Computed values

According to r2SCAN meta-GGA, NaCl-type ScAs has an electron-phonon coupling constant λ of 0.099 and an electrons' mean free path at 300 K of 31.24 nm.
According to r2SCAN meta-GGA, AlB2-type ZrB2 (+1.6% uniaxial strain along [11-20], other dimensions held) has an electron-phonon coupling constant λ of 0.131 and an electrons' mean free path at 300 K of 44.63 nm.
According to GGA-PBEsol, Ba-I has an electron-phonon coupling constant λ of 0.272 and an electrons' mean free path at 300 K of 9.343 nm.
At the GGA-PBEsol level, Al in Fm-3m (-1% uniaxial strain along [110]) shows an electron-phonon coupling constant λ of 0.401 and an electrons' mean free path at 300 K of 23.47 nm. When unstrained Al (Fm-3m) is measured, the electron–phonon coupling constant is 0.38 (by McMillan's formula, inverted McMillan formula from Tc and the Debye temperature).
At the GGA-PBEsol level, L12 NbRh3 (on the lattice of HfRh3) shows an electron-phonon coupling constant λ of 0.267 and an electrons' mean free path at 300 K of 11.43 nm.
At the r2SCAN meta-GGA level, PtIn2 in Fm-3m shows an electron-phonon coupling constant λ of 0.338 and an electrons' mean free path at 300 K of 17.32 nm.
According to GGA-PBEsol, Rh2P in Fm-3m has an electron-phonon coupling constant λ of 0.177 and an electrons' mean free path at 300 K of 24.91 nm.
According to r2SCAN meta-GGA, LuAl3 in Pm-3m (on the lattice of ScAl3) has an electron-phonon coupling constant λ of 0.196 and an electrons' mean free path at 300 K of 25.94 nm.
According to GGA-PBEsol, fluorite-type NiSi2 (at 10 GPa) has an electron-phonon coupling constant λ of 0.269 and an electrons' mean free path at 300 K of 14.20 nm.
At the GGA-PBEsol level, AlB2-type MgB2 (-2.4% biaxial strain in the (11-20) plane) (remark: doubtful) shows an electron-phonon coupling constant λ of 0.553. In experiments on unstrained MgB2 (P6/mmm), the electron–phonon coupling constant is 0.89 (polycrystal, 87.7% dense, by McMillan's formula, McMillan formula with Tc = 39 K).
At the GGA-PBEsol level, Au in Fm-3m shows an electron-phonon coupling constant λ of 0.165 and an electrons' mean free path at 300 K of 36.18 nm. In the lab, it shows an electron–phonon coupling constant of 0.13 (femtosecond pump-probe reflectivity).
At the GGA-PBEsol level, Li3Ga2 in R-3m (+3.6% shear strain between [0001] and [11-20]) shows an electron-phonon coupling constant λ of 0.346 and an electrons' mean free path at 300 K of 13.29 nm.
According to GGA-PBEsol, L12 TiPd3 in Pm-3m (on the lattice of TiZn3) (remark: doubtful) has an electron-phonon coupling constant λ of 0.067.
At the r2SCAN meta-GGA level, B2 ScCu in Pm-3m shows an electron-phonon coupling constant λ of 0.444 and an electrons' mean free path at 300 K of 4.532 nm.
At the GGA-PBEsol level, rock-salt TiN in Fm-3m (+0.5% biaxial strain in the (110) plane) shows an electron-phonon coupling constant λ of 0.685 and an electrons' mean free path at 300 K of 4.199 nm.
At the GGA-PBEsol level, 1T-PdTe2 (-4.5% uniaxial strain along [11-20], other dimensions held) shows an electron-phonon coupling constant λ of 0.448 and an electrons' mean free path at 300 K of 9.554 nm. In experiments on unstrained PdTe2 (P-3m1), the electron–phonon coupling constant is 0.59 (polycrystal, by McMillan's formula, McMillan formula with mu* = 0.13).